Calculated properties

DFT-HSE06 run on BaNd2PtO5 (P4/mbm) finished: density = 8.58 g/cm³, energy above competing phases = -31 meV/atom
DFT-r2SCAN run on NbIn8S (P-3m1) finished: formation energy = -0.17 eV per atom
DFT-HSE06 run on Tl2SnF6 (P-3m1) finished: magnetic moment = 0.00 μB per atom
DFT-r2SCAN run on UTa4C2N3 (R-3m) finished: density = 14.82 g/cm³, energy above competing phases = 129 meV/atom, cohesive energy = 7.71 eV/atom, states at Fermi level = 0.39 per eV per atom
DFT-r2SCAN run on ScMgAu (P-62m) finished: volume = 20.1 Å³ per atom
r2SCAN+U+rVV10 run on CsMnF4 (P4/mbm) finished: formation energy = -2.97 eV per atom
DFT-r2SCAN run on Mn2Fe3Ni9P7 (P-6) (remark: the magnetic order is undecided) finished: largest atomic moment = 3.89 μB, magnetisation = 0.39 T, size of the spin polarisation at Fermi level = 39 %
DFT-r2SCAN run on malayaite (CaSnSiO5) finished: volume = 12.2 Å³ per atom; vs experiment: volume = 12.13 Å³/atom (300 K, diffraction)
DFT-r2SCAN run on KHg2 (I41/amd) finished: formation energy = -0.26 eV per atom; vs experiment: KHg2 (orthorhombic, Imma): formation enthalpy = -18.5 kcal/mol (298 K)
r2SCAN+rVV10 run on Li2Pt(OH)6 (P-3) finished: volume = 7.3 Å³ per atom
r2SCAN+U run on CrTiCl2F4 (C2/c) finished: volume = 19.9 Å³ per atom
r2SCAN+D4 run on CH3SeCl3 (C2/m) finished: volume = 20.4 Å³ per atom